{"formula": "β-tin(001) surface", "sg": "I4₁/amd, no. 141", "case": "11.3 Å film", "xc": "GGA-PBE", "work function φ [eV]": 4.1, "experiment": "Sn (I41/amd): work function = 4.4 eV (W0 in W = W0 + alpha T, extrapolated to 0 K, thermionic emission)"}
{"formula": "HfZrGe2O8", "sg": "I-4", "case": "Bi substituting for Ge (site 1 of 2), 1 in 4", "xc": "revPBE", "total spin moment per cell [μ_B]": 0.958, "largest atomic spin magnetic moment [μ_B]": 0.171}
{"formula": "Sc₂AlN₃(100) surface", "sg": "C2/m, no. 12", "case": "9.2 Å film", "xc": "GGA-PBE", "electron affinity [eV]": 3.2}
{"formula": "AlSb (aluminum antimonide)", "sg": "F-43m, no. 216", "xc": "rSCAN", "computed band-gap energy [eV]": 1.5, "experiment": "band gap = 1.6 eV"}
{"formula": "ZrSn2S6", "case": "In substituting for Sn in a sheet, 1 in 6", "xc": "PET-OMat-S+D3(BJ) (machine-learned potential)", "substitutional energy [eV]": 0.5}
{"formula": "InN (indium nitride)", "sg": "F-43m, no. 216", "case": "(110) surface plane, 7.1 Å film", "xc": "GGA-PBE", "surface energy [J m-2]": 1.3}
{"formula": "ZrTaC₂", "sg": "R-3m, no. 166", "case": "Zr_Ta×, 28-atom cell, from the pure elements", "xc": "r²SCAN", "formation energy E_f [eV]": -0.5}
{"formula": "Mg₂CdCl₆", "sg": "P-31m, no. 162", "xc": "PBE+D3(BJ)", "V/N [A^3/atom]": 23}
{"formula": "ordered ZnSe₀.₅S₀.₅(11-20) surface", "sg": "P3m1, no. 156", "case": "7.8 Å film", "xc": "GGA-PBEsol", "computed band-gap energy [eV]": 2.4}
{"formula": "SnGe2SiO8", "sg": "Cmm2", "case": "neutral O vacancy (next to 2 Ge and 1 Si), 24-atom cell, from the pure elements", "xc": "LDA", "remark": "doubtful: it includes the strain energy of another functional's geometry", "formation energy E_f [eV]": 4.5}
{"formula": "Ti₂CGe MAX phase", "xc": "GGA-PBE", "density of electronic states g(E) within roughly 0.4 eV on either side of the Fermi level [states/eV per atom]": 0.418}
{"formula": "CuTe₂I(110) surface", "sg": "P2₁/c, no. 14", "case": "8.0 Å film", "xc": "RPBE", "remark": "doubtful: it includes the strain energy of another functional's geometry", "surface energy [J m-2]": 0.1}
{"formula": "rock-salt cesium chloride(001) surface", "case": "6.9 Å film", "xc": "GGA-PBEsol", "mean NN distance [Å]": 3.369, "distance between the top and bottom atomic planes of the slab [Å]": 3.413, "separation of the closest pair of atoms [Å]": 3.369}
{"formula": "AgCuIn₄", "case": "(100)-oriented film, about 10 Å thick, with Sn for the outermost In", "xc": "r²SCAN", "density of electronic states g(E) within roughly 0.2 eV on either side of the Fermi level [states/eV per atom]": 0.473}
{"formula": "Ge₃N₄ (germanium nitride)", "sg": "I-43d, no. 220", "xc": "GGA-PBEsol", "static dielectric constant": 12, "experiment": "Ge3N4 (phase not stated): static permittivity = 6.5 (film)"}
{"formula": "CuGaO₂ (copper gallium oxide)", "sg": "R3m, no. 160", "xc": "rev-vdW-DF2", "density of electronic states g(E) within roughly 0.2 eV on either side of the Fermi level [states/eV per atom]": 0.378}
{"formula": "FeVSi₂(001) surface", "sg": "P2₁, no. 4", "case": "9.1 Å film", "xc": "GGA-PBEsol", "remark": "doubtful", "surface energy [J m-2]": 2.9}
{"formula": "LiTi₂O₄ spinel", "case": "B_O, 6.25% B", "xc": "GGA-PBEsol", "density of electronic states g(E) within roughly 0.4 eV on either side of the Fermi level [states/eV per atom]": 0.178}
{"formula": "VWCN(11-20) surface", "sg": "R3m, no. 160", "case": "7.5 Å film", "xc": "GGA-PBEsol", "mean NN distance [Å]": 1.947, "distance between the top and bottom atomic planes of the slab [Å]": 6.276, "separation of the closest pair of atoms [Å]": 1.863}
{"formula": "Cs₂CdPbF₆", "sg": "Fm-3m, no. 225", "case": "v_Cd×, 40-atom cell, from the pure elements", "xc": "MACE-MPA-0 (machine-learned potential)", "formation energy E_f [eV]": 4.4}
{"formula": "3R-CaSi2", "sg": "R-3m", "case": "under -1.2% of biaxial strain in the (0001) plane", "xc": "LDA", "remark": "doubtful", "density of electronic states g(E) within roughly 0.4 eV on either side of the Fermi level [states/eV per atom]": 0.216}
{"formula": "ordered NbMoSe₂.₅S₀.₅", "sg": "Pm, no. 6", "xc": "GFN1-xTB (tight binding)", "V/N [A^3/atom]": 19}
{"formula": "Ti₂CN", "sg": "P4/mmm, no. 123", "case": "Si_C, 1 in 8", "xc": "vdW-DF2", "remark": "doubtful: it includes the strain energy of another functional's geometry", "substitutional energy [eV]": 4.2}
{"formula": "TiMoSi4", "sg": "F222", "xc": "GGA-PBE", "E_form [eV per atom]": -0.5}
{"formula": "Hg3O2Cl2", "sg": "P21/c", "case": "(001) surface, 9.6 Å film", "xc": "PBE+D3", "remark": "doubtful: the cells may differ in a second way, such as a distortion that only some of them made, so their differences needn't come from the stated change", "ionization potential [eV]": 7.0}
{"formula": "Fe₃Ni(010) surface", "sg": "Cmmm, no. 65", "case": "5.8 Å film", "xc": "optB86b-vdW", "remark": "doubtful: it includes the strain energy of another functional's geometry", "surface energy [J m-2]": 2.6}
{"formula": "CaCu5-type lanthanum pentanickel", "xc": "SevenNet-l3i5 (machine-learned potential)", "E_form [eV per atom]": -0.3, "experiment": "formation enthalpy = -157.8 kJ/mol, or -0.2726 eV/atom (298 K, direct reaction calorimetry)"}
{"formula": "Pb5SSe2Te2", "sg": "R3m", "case": "(11-20) surface, 4.4 Å film", "xc": "GGA-PBEsol", "ionization potential [eV]": 4.8}
{"formula": "bcc iron", "xc": "WC", "net magnetization [μ_B/atom]": 2.2, "experiment": "saturation moment per atom = 2.2 μB (bcc, 0 K)"}
{"formula": "Ni2In3", "sg": "P-3m1", "case": "Sn substituting for In (6-fold site), 1 in 18", "xc": "LDA", "density of electronic states g(E) within roughly 0.4 eV on either side of the Fermi level [states/eV per atom]": 0.356}
{"formula": "MoSeTe", "sg": "P-3m1", "xc": "PBE+D3(BJ)", "V/N [A^3/atom]": 22}
{"formula": "ordered Ge₀.₅Si₂.₅N₄", "sg": "I-4, no. 82", "case": "v_N× (next to 3 Si), 28-atom cell", "xc": "GGA-PBEsol", "mean outward displacement of first-shell atoms from the defect site [Å]": -0.059, "displacement d_max of the most displaced host atom [Å]": 0.188}